DFT results

Crystal & Symmetry & System & Method & Result & observed \\
\hline
Mg6WSO12 & R-3 & - & PBEsol & effective mass of electrons 3.20 m₀ & - \\
CSi3 & R3m & - & RPBE & N(E) within ~0.2 eV of EF 0.174 states/eV per atom; ⟨vF⟩ 6.460 10⁵ m/s & - \\
AgNaBeF4 & P63 & - & PBEsol & effective mass of electrons 0.61 m₀ & - \\
rocksalt strontium sulfide & - & - & GW (G₀W₀@LDA) & calculated direct band gap 4.683 eV & smallest direct gap 4.83 eV (NaCl structure, 2 K, at X) \\
AuScNI & R3m & - & LDA & average volume per atom 18.0 Å³ per atom & - \\
PbSrTi2O6 & P4mm & +3% uniaxial strain along [110], other dimensions held & PBEsol & calculated direct band gap 2.236 eV & - \\
HgTe & F-43m & - & PBE & longitudinal sound velocity vl (polycrystalline) 2.646 km/s; transverse elastic wave velocity in the polycrystal 1.327 km/s; Debye temperature from elastic constants 133.3 K & longitudinal speed of sound 2.76 km/s (298 K), Debye temperature 147.5 K \\
Mg-Nb compound MgNb2 & P63/mmc & - & PW91 & average volume per atom 18.4 Å³ per atom & - \\
rutile titanium dioxide & P42/mnm & - & PBEsol & lattice parameter a 4.594 Å; unit-cell parameter c 2.943 Å; density ρ 4.270 g cm⁻³; average nearest-neighbor distance ⟨dNN⟩ 1.944 Å; smallest first-neighbour distance of oxygen 1.944 Å; d_max from O to its first coordination shell 1.977 Å & a = 4.58, c = 2.95 Å (rutile), density 4.26 g/cm³ (rutile, white pigment) \\
wurtzite aluminum phosphide & - & - & r2SCAN+D4 & minimum optical phonon frequency ω_min at the Γ point (imaginary modes negative) 111.5 cm^-1 & - \\
Au2P3 (gold phosphide) & C2/m & 3 GPa & PBE & average volume per atom 18.8 Å³ per atom & Au2P3 (C2/m) at ambient pressure: volume 18.77 Å³/atom (diffraction) \\
InSi2NbO8 & I-4m2 & - & vdW-DF-C09 & average volume per atom 10.7 Å³ per atom & - \\
CuInW2O8 (copper indium tungsten oxide) & C2/c & biaxially strained by +2.4% in the (100) plane & PBEsol & average volume per atom 11.8 Å³ per atom & unstrained CuInW2O8 (C2/c): volume 11.68 Å³/atom (diffraction) \\
WMoTe4 & P-6m2 & -0.75% biaxial strain in the (0001) plane & rev-vdW-DF2 & calculated energy band gap 0.71 eV & - \\
InGaZnO4 (IGZO) & R3m & biaxially strained by +0.75% in the (0001) plane & PBE & ε⊥ (normal to the (0001) plane) -0.709 % & - \\
LiBi5V4O18 & Cm & - & PBE+U & lattice parameter a 5.532 Å; lattice parameter b 23.86 Å; unit-cell parameter c 5.563 Å; β angle of the conventional unit cell 94.90 deg & - \\
Hf2Mo2CN3 & P-6m2 & -3% [11-20] uniaxial strain & PBEsol & lattice parameter a 2.966 Å; unit-cell parameter c 11.45 Å; density ρ 11.70 g cm⁻³; average nearest-neighbor distance ⟨dNN⟩ 2.208 Å; smallest first-neighbour distance of hafnium 2.238 Å; d_max from Hf to its first coordination shell 2.248 Å & - \\
FeAl (iron monoaluminide) & Pm-3m & - & RPBE & magnetic moment 0.36 Bohr magnetons per atom & - \\
Co-Ni-Cu compound CoNi2Cu2 & R3m & - & r2SCAN & average volume per atom 10.9 Å³ per atom & - \\
Mg6CdZnO8 (magnesium cadmium zinc oxide) & P2/m & (010) plane strained biaxially by +1.5%, remaining dimensions unchanged & PBEsol & strain energy per atom 4.629 meV atom⁻¹; avg. in-plane stress (+ = tension) 5.397 GPa & - \\
Ni3S4 (trinickel tetrasulfide) & Fd-3m & - & optB88-vdW & N(E) within ~0.4 eV of EF 0.616 states/eV per atom & - \\
La-Sc-Fe compound LaScFe4 & F-43m & ε = +3% along [001], all other strain components zero & PET-OMat-S (machine-learned potential) & strain energy per atom 5.383 meV atom⁻¹; uniaxial tensile stress (negative in compression) 3.593 GPa & - \\
TiSiO4 (titanium orthosilicate) & P2 & +1.6% [010] uniaxial strain & SevenNet-l3i5+D3(BJ) (machine-learned potential) & average volume per atom 15.5 Å³ per atom & - \\
Ni4SiGeO8 & F-43m & - & PBE & lattice parameter a 8.223 Å; density ρ 5.536 g cm⁻³; average nearest-neighbor distance ⟨dNN⟩ 1.829 Å; smallest first-neighbour distance of oxygen 1.676 Å; d_max from O to its first coordination shell 1.805 Å & - \\
TaWMoN3 (tantalum tungsten molybdenum nitride) & R3 & biaxially strained by -1.5% in the (0001) plane & PBE & ε⊥ (normal to the (0001) plane) 0.890 % & - \\
Mg3Cd3Zn2O8 & Pmm2 & - & RPBE & calculated direct band gap 0.955 eV & - \\
monoclinic dicopper tin trisulfide & - & - & PBEsol & smallest first-neighbour distance of tin 2.414 Å; d_max from Sn to its first coordination shell 2.518 Å & - \\
ZnSe (zinc selenide) & P63mc & - & HSE06@PBE & calculated direct band gap 2.381 eV & ZnSe (cubic, F-43m): band gap 2.67 eV (300 K) \\
Pb2SSe & P3m1 & - & PBE & C44 11.94 GPa & - \\
Zr3HfO8 (zirconium hafnium oxide) & P-4m2 & biaxially strained by +0.75% in the (001) plane & PBEsol & ε⊥ (normal to the (001) plane) -0.301 % & - \\
GaAlNAs & P3m1 & - & LDA & average volume per atom 15.8 Å³ per atom & - \\
Nb2CN & P4/mmm & +4.5% [100] uniaxial strain & r2SCAN & N(E) within ~0.2 eV of EF 0.445 states/eV per atom; ⟨vF⟩ 7.889 10⁵ m/s; strain energy per atom 27.00 meV atom⁻¹; uniaxial tensile stress (negative in compression) 16.12 GPa & - \\